Calculated properties

With PBEsol, we obtain for L12 Fe3Pt ((001) plane strained biaxially by +1.2%) a cell volume per atom of 12.6 Å³ per atom. Experiment gives unstrained Fe3Pt (Pm-3m) a volume of 14.49 Å³/atom (diffraction).
With PET-OMat-S (machine-learned potential), we obtain for Mn3PtNi8 in P4/mmm a c44 of 130.9 GPa.
Calculations on diamond-cubic germanium with LDA yield a polycrystalline Poisson's ratio ν (Hill average) of 0.197, an estimated Vickers hardness (empirical correlation) of 8.339 GPa, a longitudinal sound speed in the polycrystalline material of 5.150 km s⁻¹, an aggregate shear-wave velocity VS of 3.163 km s⁻¹ and a θD^el of 371.8 K. In experiments on Ge (Fd-3m), the Poisson's ratio is 0.278 (cubic), the Knoop hardness is 800 kgf/mm² (diamond, 298 K), the longitudinal speed of sound is 5.18 km/s (293 K), the transverse speed of sound is 3.1 km/s (293 K) and the Debye temperature is 374 K (diamond, 300 K).
With PBE, we obtain for ScTa in Pmmn a cell volume per atom of 20.6 Å³ per atom.
With PBEsol, we obtain for La2TaNbO8 in P2 (-0.5% [001] uniaxial strain) a distance from Nb to its farthest first-shell neighbor of 2.226 Å and a mean ε_trans of 0.174 %.
Calculations on Sn3GeTe4 in R3m (-1.2% [11-20] uniaxial strain) with PBEsol yield a mean ε_trans of 0.394 %.
Calculations on Ga3AlSb4 in R3m with PBE yield a cell volume per atom of 30.5 Å³ per atom.
With r²SCAN, we obtain for SrAl2PbO6 in P4/mmm a lattice constant a of 3.788 Å, a lattice parameter c of 7.479 Å, a D_calc of 6.882 g/cm3 and an average nearest-neighbor distance of 2.034 Å.
With vdW-DF, we obtain for Au6AsPO8 in P23 a computed Eg of 0.00 eV.
Calculations on ceria (CeO2) with LDA yield a direction-averaged hole mass mh (harmonic mean) of 1.312 m₀, a G_Hill of 87.27 GPa, a VRH Young's modulus of 229.4 GPa, a c11 of 375.0 GPa and a c12 of 121.5 GPa. Experimentally, CeO2 (Fm-3m) has a shear modulus of 82.7 GPa (cubic fluorite, ceramic, ultrasonic shear sound speed and XRD density), a Young's modulus of 215 GPa (polycrystal, nanoindentation), a C11 of 403 GPa (Brillouin scattering) and a C12 of 105 GPa (fluorite, single crystal, 298 K).
With PBE, we obtain for GeScSb3Te7 in P3m1 (remark: doubtful: it includes the strain energy of another functional's geometry) an E_f of -0.34 eV/atom.
With PBEsol, we obtain for a sheet of LiBr an average nearest-neighbor distance of 2.500 Å, a z_max − z_min of the atomic positions of 3.073 Å, a lattice constant a of 4.247 Å and a ⟨dNN⟩ (Li site, 7-fold coordination) of 2.824 Å.
Calculations on CaSr3O8 in R-3 with LDA yield an E_f of -2.22 eV/atom.
Calculations on a two-dimensional crystal of ScSnSbS4 with HSE06 yield a computed Eg of 1.25 eV.
Calculations on CuGaSSe in P3m1 (+1.5% [0001] uniaxial strain) with r²SCAN yield a D(E) averaged from about 0.2 eV below to about 0.2 eV above EF of 0.171 states/eV per atom, an average vF of 2.214 10⁵ m/s, a total energy per atom referenced to zero strain of 1.646 meV/atom and a σ (uniaxial, tension positive) of 1.811 GPa.
Calculations on a two-dimensional crystal of ReSSe with PBEsol yield a D(E) averaged from about 0.2 eV below to about 0.2 eV above EF of 0.585 states/eV per atom.
With r²SCAN, we obtain for Hf3ZrNb2N6 in P3m1 a lattice constant a of 3.176 Å, a lattice parameter c of 15.58 Å, a D_calc of 10.94 g/cm3 and an average nearest-neighbor distance of 2.227 Å.
Calculations on RuCuAl4 in Cmmm with PBE yield a computed Eg of 0.00 eV.
With PBE, we obtain for In2GaAlAs4 in Pm (+3% biaxial strain in the (100) plane) a computed Eg of 0.00 eV.
Calculations on TiRuO3 in R3c with PBE yield an E_f of -2.00 eV/atom.
With LAK, we obtain for B2 MgSc a cell volume per atom of 23.6 Å³ per atom.
With PBEsol, we obtain for K2Si4O9 in P-1 a cell volume per atom of 16.1 Å³ per atom. Experimentally, K2Si4O9 (P63/m) has a volume of 12.00 Å³/atom (diffraction).
Calculations on NbSiC2 in P3m1 with PET-OMAD-S (machine-learned potential) yield a G_Hill of 69.41 GPa, a VRH Young's modulus of 186.3 GPa, a c11 of 325.6 GPa, a c12 of 108.0 GPa, a c13 of 136.1 GPa and a c33 of 364.4 GPa.
With PBE, we obtain for HfZrN2 in P-6m2 (remark: without LO-TO splitting) a highest-frequency Γ mode without LO–TO splitting of 632 cm⁻¹.